Computed values

Crystal  Symmetry  Case  Functional  Result  measured
In4GaP2As3  R3m  (11-20) surface, 8.4 Å film  DFT-PBEsol  average nearest-neighbour interatomic distance 2.520 angstrom; film thickness (nucleus to nucleus) 7.133 angstrom; shortest interatomic distance d_min 2.351 angstrom  -
NbZrTi2Si4  Pm  germanium at the silicon position (site 1 of 4), 6.25% Ge  DFT-PBE  electronic density of states near the Fermi level (within about 0.4 eV) 0.452 states/eV per atom  -
Hf4CN3  Pm-3m  -  DFT-PBE  electronic density of states near the Fermi level (within about 0.4 eV) 0.257 states/eV per atom; Voigt–Reuss–Hill shear modulus 180.2 GPa; isotropic Young's modulus in the Voigt–Reuss–Hill (VRH) scheme 440.1 GPa; ν_H 0.222; longitudinal sound velocity v_l (polycrystalline) 6.139 km/s; transverse wave speed c_T in a polycrystalline solid 3.671 km/s  -
TaN  P63/mmc  -  DFT-PBEsol  cell volume per atom 10.6 Å^3/atom  volume 9.89 Å³/atom (diffraction)